Computed values

r²SCAN predicts that LiBePO₄ in I4̄, No. 82 has a shear modulus G of 54.4 GPa and an elastic modulus (E) of 133 GPa. PBE gives Mo₂Ni₄As₃ in Amm2, No. 38 (spin polarisation off) a shear modulus G of 59 GPa and an elastic modulus (E) of 159 GPa. r²SCAN predicts that AlB2-type UB₂ has a shear modulus G of 214 GPa and an elastic modulus (E) of 476 GPa. In experiments on UB2 (P6/mmm), the shear modulus is 130 GPa and the Young's modulus is 316.3 GPa (polycrystal, resonant ultrasound). r²SCAN predicts that Sc2Co3Si in P63/mmc (no spin) has a shear modulus G of 87 GPa and an elastic modulus (E) of 223 GPa. r²SCAN predicts that GdSn2 in Cmcm has a shear modulus G of 40 GPa and an elastic modulus (E) of 98 GPa. r²SCAN+rVV10 predicts that U₂O₅ in Pbam, No. 55 has a shear modulus G of 65.3 GPa and an elastic modulus (E) of 173 GPa. r²SCAN predicts that Li₂BeO₂ in I4̄2d, No. 122 has a shear modulus G of 82.3 GPa and an elastic modulus (E) of 197 GPa. r²SCAN+rVV10 gives CsAuF₆ in R3̄, No. 148 a shear modulus G of 7 GPa and an elastic modulus (E) of 18 GPa.